Li (Im-3m), -2.4% uniaxial strain along [001] by HSE06 → V/N 20.7 Å^3/atom [measured: unstrained Li (Im-3m): volume 21.61 Å³/atom (293 K, diffraction)]
rhombohedral CdMgPd3Si (No. 160) by PBEsol → V/N 15.9 Å^3/atom
Na2AgCl3 (Immm) by PBEsol → V/N 21.3 Å^3/atom
cinnabar-type mercury telluride, (11-20) plane strained biaxially by -2% by PBEsol → V/N 29.2 Å^3/atom [measured: unstrained HgTe (F-43m): volume 33.70 Å³/atom (diffraction)]
triclinic Ag2GaInSSe3 (No. 1) by r2SCAN → V/N 25.5 Å^3/atom
MnAu4 (I4/m) by HISS → V/N 17.3 Å^3/atom
monoclinic As2Be2GeP2Sn (No. 5) by HSE06 → V/N 19.7 Å^3/atom
hexagonal barium zirconate (BaZrO3) (No. 194) by r2SCAN → V/N 15.5 Å^3/atom [measured: BaZrO3 (Pm-3m): volume 14.73 Å³/atom (diffraction)]
WMo2Ru2 (Fmm2) by r2SCAN → V/N 15.2 Å^3/atom
monoclinic O7ScSi2Y (No. 5) by PBEsol → V/N 12.1 Å^3/atom
AgAl4Si (P4/mmm) by r2SCAN+rVV10 → V/N 18.1 Å^3/atom
tetragonal PtTa7 (No. 139), uniaxial strain ε = -1.5% along [100] by BLYP → V/N 18.2 Å^3/atom
monoclinic sodium antimonite (NaSbO2) (No. 15) by PBEsol → V/N 15.1 Å^3/atom
orthorhombic Ag7Cu (No. 69) by PBEsol → V/N 16.1 Å^3/atom
pyrite-type MgSe2 by r2SCAN → V/N 22.5 Å^3/atom
tetragonal Cl4Cu2Zn (No. 121) by MACE-MPA-0+D3(BJ) (machine-learned potential) → V/N 20.6 Å^3/atom